First-principles data

DFT-PBE predicts that a neutral O vacancy (next to 3 Ga and 1 Mg) in inverse spinel Ga2MgO4 [Imma, orthorhombic] (28-atom cell) has a calculated maximum gap around the Fermi energy of 1.377 eV and a calculated electronic gap between occupied and empty levels of 1.377 eV.
HSE06@PBE gives neutral antisite N on the Ge sublattice in GeN4Si2 [Cc, monoclinic] (28-atom cell) (remark: doubtful) a calculated maximum gap around the Fermi energy of 1.259 eV.
DFT-HSE06 gives LiAlCo4Se8 [F-43m] a calculated maximum gap around the Fermi energy of 1.185 eV and a calculated electronic gap between occupied and empty levels of 1.185 eV.
DFT-HSE06 gives a Br dopant on a S site (site 3 of 3) in ordered In0.5Ga0.5S0.75Se0.25 [P3m1, trigonal] (1 in 12) a calculated maximum gap around the Fermi energy of 1.338 eV and a calculated electronic gap between occupied and empty levels of 0.000 eV.
HSE06@PBE gives cubic Li3Bi [Fm-3m] a calculated maximum gap around the Fermi energy of 0.814 eV and a calculated electronic gap between occupied and empty levels of 0.814 eV. In the lab, it shows a band gap of 0.7 eV (thermal gap).
HSE06@PBE gives Ge2STe [Pm] (under +0.8% of biaxial strain in the (001) plane (on the ordered crystal's own axes)) a calculated maximum gap around the Fermi energy of 0.355 eV and a calculated electronic gap between occupied and empty levels of 0.355 eV.
DFT-r2SCAN predicts that a neutral Cu vacancy in CuFeO6Ti2 [R3, rhombohedral] (40-atom cell) has a calculated maximum gap around the Fermi energy of 0.316 eV and a calculated electronic gap between occupied and empty levels of 0.000 eV.
PBE0 predicts that a Fe dopant on a Mn site in CsF6MnRb [F-43m, cubic] (1 in 4) (remark: doubtful) has a calculated maximum gap around the Fermi energy of 4.425 eV.
GFN1-xTB (tight binding) gives a Sc dopant on a Pb site in O8PbTi3 [Cmmm, orthorhombic] (1 in 4) a calculated maximum gap around the Fermi energy of 1.522 eV and a calculated electronic gap between occupied and empty levels of 0.000 eV.
DFT (LDA) gives a Te dopant on an I site in ISSb [Pnma, orthorhombic] (1 in 8) (remark: doubtful: the moment doesn't fit the electron count, so bands are partly filled on this k-mesh) a calculated maximum gap around the Fermi energy of 1.005 eV and a calculated electronic gap between occupied and empty levels of 0.000 eV. When undoped ISSb (paraelectric orthorhombic Pnma) is measured, the band gap is 1.89 eV (single crystal, 300 K, optical absorption spectroscopy).
DFT-PBEsol gives ordered In0.375Ga0.25Al0.375N [Pm, monoclinic] a calculated maximum gap around the Fermi energy of 1.111 eV and a calculated electronic gap between occupied and empty levels of 1.111 eV.
HSEsol predicts that Zr3TiO8 [I-42m] has a calculated maximum gap around the Fermi energy of 5.006 eV and a calculated electronic gap between occupied and empty levels of 5.006 eV.